Calculated properties

Within PET-OMAD-S (machine-learned potential), Ga2AlN3 [P3m1, No. 156] (P3m1 atomic arrangement with 17% mixed pairs) is found to have a V/N of 11.1 Å3/atom.

Ga5BN6 [R3] was studied in MACE-MPA-0+D3(BJ) (machine-learned potential) (remark: without LO-TO splitting), where its maximum zone-center phonon frequency (no LO-TO splitting) equals 737 1/cm.

2H-SnS2 ([11-20], [0001] shear strain component = +0.75%) was studied in MACE-MPA-0+D3(BJ) (machine-learned potential) (remark: without LO-TO splitting), where its maximum zone-center phonon frequency (no LO-TO splitting) equals 320 1/cm. As measured, unstrained SnS2 (P-3m1) has a highest zone-centre phonon of 339 cm⁻¹ (single crystal, room-temperature far-infrared reflectivity).

In2GeSiO7 [Cm, No. 8] was studied in r²SCAN, where its CBM effective mass equals 0.32 m_0.

HfSi5C6 [P3m1, No. 156] was studied in SevenNet-0 (machine-learned potential) (remark: without LO-TO splitting), where its maximum zone-center phonon frequency (no LO-TO splitting) equals 852 1/cm.

Within GGA-PBEsol, Ta2Mo2Co11Ni [Amm2] is found to have a magnetization M of 0.16 μB per atom.

ordered ZnS0.6Se0.2Te0.2 [C222, No. 21] was studied in PET-OMAD-S (machine-learned potential), where its ΔH_f equals -0.68 eV atom⁻¹.

Within GGA-PBE, Cu2Zn3O5 [R3m, No. 160] is found to have a N(E) within ~0.2 eV of E_F of 0.564 states/eV per atom, a spin polarisation near the Fermi level of -12.75 % and a largest local spin magnetic moment μ_spin of 0.202 μB.

Within DFT-LDA, ideal beta-cristobalite GeO2 (remark: without LO-TO splitting) is found to have a maximum zone-center phonon frequency (no LO-TO splitting) of 1106 1/cm. In experiments on GeO2 (rutile, P42/mnm), the highest zone-centre phonon is 870 cm⁻¹ (single crystal, B2g, Raman).

In2GaAlAs4 [Cm] was studied in GLLB-SC, where its theoretical E_g (direct) equals 0.491 eV.

Within PET-OMat-S (machine-learned potential), VTaHfC3 [P3m1, No. 156] is found to have a lowest zone-center optical phonon frequency (negative if imaginary) of 108.4 1/cm.

Hf5Al2C3 [R-3m, No. 166] was studied in GGA-PBE (remark: doubtful: it includes the strain energy of another functional's geometry), where its ΔH_f equals -0.79 eV atom⁻¹.